{"compound": "LaScO3", "space_group": "R-3c", "experimental value": "LaScO3 (Pnma): volume = 13.31 Å³/atom (diffraction)", "method": "r²SCAN", "average volume per atom [Å³ per atom]": 13.3}
{"compound": "In2Al2BP5", "space_group": "Cm", "method": "r²SCAN", "average volume per atom [Å³ per atom]": 20.3}
{"compound": "titanium iron palladium antimonide (Ti2FePdSb2)", "space_group": "I-42d, #122", "method": "GGA-PBEsol", "average volume per atom [Å³ per atom]": 17.8}
{"compound": "Sr2LaRuO6", "space_group": "P4/mmm", "method": "GGA-PBEsol", "average volume per atom [Å³ per atom]": 15.3}
{"compound": "Co-Au-Sn compound CoAuSn6", "space_group": "R-3, #148", "method": "HISS", "average volume per atom [Å³ per atom]": 23.5}
{"compound": "Cs2VCl5Br", "space_group": "I4mm", "method": "r²SCAN", "average volume per atom [Å³ per atom]": 31.0}
{"compound": "Cu-Fe-Co compound Cu3Fe2Co", "space_group": "Pm, #6", "method": "GGA-PBEsol", "average volume per atom [Å³ per atom]": 11.1}
{"compound": "Sc-Ta-Mn compound Sc2TaMn3", "space_group": "P4/mmm, #123", "method": "GGA-PBEsol", "average volume per atom [Å³ per atom]": 15.1}
{"compound": "Ti2Ta3V3", "space_group": "Immm", "system": "at 10 GPa", "method": "r²SCAN", "average volume per atom [Å³ per atom]": 15.3}
{"compound": "ordered CuGa0.5Al0.5S2", "space_group": "I-4, #82", "method": "HSE", "average volume per atom [Å³ per atom]": 18.8}
{"compound": "Sc6C2N", "space_group": "C2/m, #12", "method": "PET-OMat-S (machine-learned potential)", "average volume per atom [Å³ per atom]": 17.2}
{"compound": "Lu3PBi2", "space_group": "P-3m1, #164", "system": "under biaxial strain of -2.25% in the (0001) plane", "method": "PET-OMat-S (machine-learned potential)", "average volume per atom [Å³ per atom]": 26.1}
{"compound": "Mg4ZnTe5", "space_group": "R-3m", "method": "r²SCAN", "average volume per atom [Å³ per atom]": 25.7}
{"compound": "calcium bismuth hafnium oxide (CaBi2HfO6)", "space_group": "P-6m2, #187", "method": "SevenNet-l3i5 (machine-learned potential)", "average volume per atom [Å³ per atom]": 16.1}
{"compound": "C7H8Se", "space_group": "P2_1, #4", "system": "P = 0.5 GPa", "method": "HSE06+D3(BJ)", "average volume per atom [Å³ per atom]": 10.1}
{"compound": "Zr2SeS", "space_group": "P21/m", "method": "GGA-PBEsol", "average volume per atom [Å³ per atom]": 18.5}